Simulation summary

Calculations on monoclinic AlNbO4 with HSE06 yield a calculated band gap of 4.67 eV.
With r²SCAN, we obtain for ThCu2Ge2 (I4/mmm) a calculated band gap of 0.00 eV.
Calculations on monoclinic CdMg5S6 (C2/m, #12) with DD-RSH-CAM with spin-orbit coupling yield a calculated band gap of 3.70 eV.
With r2SCAN+U, we obtain for monoclinic AlO4W (C2/m, #12) a calculated band gap of 2.08 eV.
Calculations on NaMgFe(SO4)3 (R3c) with r2SCAN+U yield a calculated band gap of 2.32 eV.
Calculations on orthorhombic CaCdF8NaY (Pmmm, #47) with HSE06 yield a calculated band gap of 7.26 eV.
With r²SCAN, we obtain for triclinic Al15MoO32Sn8 (P1, #1) a calculated band gap of 1.02 eV.
With HSE06, we obtain for La6WO12 (R-3) a calculated band gap of 4.59 eV.
With DD-RSH-CAM with spin-orbit coupling, we obtain for tetragonal BeHgSe2 (P-4m2, #115) a calculated band gap of 1.64 eV.
Calculations on orthorhombic Ba2CdTe3 (Pnma, #62) with r²SCAN yield a calculated band gap of 1.86 eV.
With HSE06, we obtain for ZnAlPSe (R3m) a calculated band gap of 2.89 eV.
With HSE06, we obtain for triclinic B7Ga24N32Re (P1, #1) a calculated band gap of 1.80 eV.
With HSE06, we obtain for trigonal INiO6Pb (P312, #149) a calculated band gap of 1.92 eV.
Calculations on tetragonal AsBeLi (P4/nmm, #129) with DD-r2SCANH with spin-orbit coupling yield a calculated band gap of 1.84 eV.
With G0W0 with spin-orbit coupling, we obtain for monoclinic S2SeZn3 (Cc, #9) a calculated band gap of 3.26 eV.
Calculations on skutterudite As3Co (Im-3, #204) with HSE06 yield a calculated band gap of 0.61 eV. Experimentally, As3Co (Im-3) has a band gap of 0.25 eV (thermal gap, approximate).
With B3LYP, we obtain for tetragonal Be16GeSe32Zn15 (I-4, #82) (NM calculation) a calculated band gap of 2.58 eV.
Calculations on triclinic ordered Sb2Se2.25S0.75 (P-1, #2) with HSE06+D3 yield a calculated band gap of 1.44 eV.
With HSE06, we obtain for KGd(CO3)2 (C2/c) a calculated band gap of 6.15 eV.
With HSE06, we obtain for tetragonal LaMo2O8Tl (I-4, #82) a calculated band gap of 3.34 eV.
With r²SCAN, we obtain for Ba24Sr11YbO36 (Pmm2) a calculated band gap of 0.00 eV.
With HSE06, we obtain for orthorhombic Cs12F28Ir3Pd (Immm, #71) a calculated band gap of 2.19 eV.
With GGA-PBEsol, we obtain for orthorhombic Sb3SeY4 (Cmmm, #65) a calculated band gap of 0.00 eV.
Calculations on trigonal BaLa4O15Ti4 (P3c1, #158) with DD-r2SCANH with spin-orbit coupling yield a calculated band gap of 5.01 eV. In the lab, BaLa4O15Ti4 (P-3c1) shows a band gap of 3.85 eV (powder, diffuse reflectance onset).
Calculations on triclinic CCa16F7N8 (P-1, #2) with HSE06 yield a calculated band gap of 1.45 eV.
Calculations on Cu2HgSnTe4 (I-4) with r2SCAN+rVV10 yield a calculated band gap of 0.00 eV.
With an optimally tuned hybrid with spin-orbit coupling, we obtain for CdAlSbTe (Pmn21) a calculated band gap of 1.87 eV.
With HSE06, we obtain for orthorhombic Ca3Se4Sn (Pmmm, #47) a calculated band gap of 1.58 eV.
With GW (G0W0@r2SCAN), we obtain for monoclinic GeIn2Na2Se6 (Cc, #9) (start: r²SCAN) a calculated band gap of 3.06 eV. In the lab, it shows a band gap of 2.47 eV (monoclinic).
With HSE06, we obtain for monoclinic GaSe4Sr2 (P2_1/c, #14) a calculated band gap of 1.67 eV.
With DD-RSH-CAM with spin-orbit coupling, we obtain for Ba3Te2O9 (P63/mmc) a calculated band gap of 6.36 eV.
Calculations on triclinic BiNbO8Zr2 (P-1, #2) with HSE06 yield a calculated band gap of 4.03 eV.